LiSb3O4Br2 (Amm2), -2% biaxial strain in the (100) plane by HSE06 → calculated band gap 2.49 eV
Pb2Te5 (C2/m) by PBEsol → volume 34.0 Å³/atom
Lu3SnC (Pm-3m) by WC → density of states within about 0.2 eV of the Fermi level 0.409 states/eV per atom
Sr2OTe (P4/nmm), at 4 GPa by GW (G0W0@PBEsol) → calculated smallest direct gap 2.954 eV, median energy of the optical transitions 7.049 eV
In4NP2As (P3m1) by mBEEF (remark: doubtful: it includes the strain energy of another functional's geometry) → formation energy -0.09 eV/atom
Fe3CoNi4 (P4/mmm), constrained to the Fe3CoPt4 lattice by r²SCAN → density of states within about 0.2 eV of the Fermi level 0.924 states/eV per atom, spin polarisation near the Fermi level -72.38 %, largest spin moment on one atom 3.160 μB
Ni3Al (Cmmm) by EAM (force field) → volume 11.1 Å³/atom
CaTiF5 (Immm) by r²SCAN (remark: not the ground state) → magnetic moment 0.00 μB/atom
CuSnAgIn (Pmm2) by r²SCAN (remark: doubtful) → reflectance at 589 nm 80.61 %, refractive index at 589 nm 1.608
Mg2GeSe4 (Fd-3m), +1.5% biaxial strain in the (001) plane by PET-OMat-S (machine-learned potential) → energy relative to the unstrained cell 2.431 meV/atom, mean in-plane stress, positive in tension 0.878 GPa
HgN2 (C2/m), at 0.5 GPa by PBEsol → volume 22.5 Å³/atom
defect chalcopyrite CdAl2S4 (I-4) by HSE06@PBE → calculated smallest direct gap 3.911 eV [measured: optical gap = 3.94 eV (assuming a direct transition, at 85 K, from optical transmittance and reflectance, on a single crystal)]